Simulation summary

[r2SCAN] NiPt₃Co₃ in R3m, (112̄0) face, 5.3 Å thick layer: E_vac − EF = 4.83 eV
[r²SCAN+rVV10] FeCuSr₂O₃S in P4/nmm: average DOS within approximately ±0.4 eV of the Fermi level = 0.118 states/eV per atom, spin polarization P close to the Fermi level = -46.75 %, maximum local spin moment = 3.788 μ_B; vs expt.: ordered moment 3.42 μB (for Fe, 1.5 K, neutron powder diffraction)
[HISS+SOC] NiCoTaSi₃ in R3m, aluminum substitutional on silicon (next to 3 Co and 1 Ni), 1 out of 12: average DOS within approximately ±0.4 eV of the Fermi level = 0.123 states/eV per atom
[r²SCAN-L] Nb₂C in P3̄m1, strontium substitutional on niobium, 1 out of 18 (remark: doubtful: it includes the strain energy of another functional's geometry): substitutional energy = 4.44 eV
[PBEsol+SOC] CoMoNbTi in F4̄3m: theoretical band-gap energy = 0.00 eV
[TM] C15 Co₂Zr, lanthanum substitutional on zirconium, 1 out of 8: average DOS within approximately ±0.4 eV of the Fermi level = 1.275 states/eV per atom
[HSE06] K₂RbH₂F in I4/mmm, (110) face, 11.2 Å thick layer: theoretical min. direct gap = 3.760 eV
[rVV10] PdNbTe₂ in P2₁/c, sheet, 1-layer: cleaving energy = 0.49 J m⁻²